Computed values

trigonal Se [P3121], -0.75% uniaxial strain along [1-100] by HSE06+D3 (remark: without LO-TO splitting) → highest zone-center phonon 265 cm-1 [experimental value: unstrained Se (P3221): highest zone-centre phonon = 237 cm⁻¹ (Raman-active A1 mode)]
ordered ZnGa₀.₅Al₀.₅ [C2/m, No. 12] by HISS (remark: without LO-TO splitting) → highest zone-center phonon 260 cm-1
tetragonal Ag₂CdI₄ [I4̄2m, No. 121], -1.2% biaxial strain parallel to (100) by r2SCAN (remark: without LO-TO splitting) → highest zone-center phonon 143 cm-1
CuAu₂In [P4/mmm, No. 123] by PBEsol (remark: without LO-TO splitting) → highest zone-center phonon 163 cm-1
Mg₄ZnSn [P4/mmm, No. 123] by PET-OMAD-S (machine-learned potential) (remark: without LO-TO splitting) → highest zone-center phonon 240 cm-1
NaAgAu2Se2 [C2/m] by r2SCAN (remark: without LO-TO splitting) → highest zone-center phonon 238 cm-1
MgLaAl2 [P4/mmm] by HSE06 (remark: without LO-TO splitting) → highest zone-center phonon 233 cm-1
YNi₄Sn [Cmmm, No. 65] by PET-OMat-S (machine-learned potential) (remark: without LO-TO splitting) → highest zone-center phonon 308 cm-1